First-principles data

RbIF6 in Fm-3m
functional: r2SCAN
theoretical direct gap Eg^dir: 4.61 eV

Na3Al7P8 in P-3m1
functional: r²SCAN+rVV10
enthalpy of formation: -0.5 eV atom⁻¹

LaGd3Mg2Ni3 in Amm2
functional: r2SCAN
max. atomic moment: 7.13 μB
magnetization: 0.42 T
magnitude of the spin polarisation P at the Fermi energy: 0.0 %
FM stabilisation energy against the most favourable competing order: -6.6 meV per magnetic atom

defect chalcopyrite CdAl2Se4
functional: r2SCAN
mean atomic volume: 26 Å³ per atom
expt.: volume = 25.20 Å³/atom (diffraction)

Fe3VO6 in C2
functional: r²SCAN+U
magnetization M: 0.0 μ_B/atom

CaFe2Se4 in C2/c
functional: r2SCAN
mean atomic volume: 27 Å³ per atom

CsBHBr3 in P2_1/c
functional: HSE06+D3
mean atomic volume: 28 Å³ per atom

Th3Ge2Se2 in Fdd2
functional: r²SCAN+rVV10
magnetization M: 0.0 μ_B/atom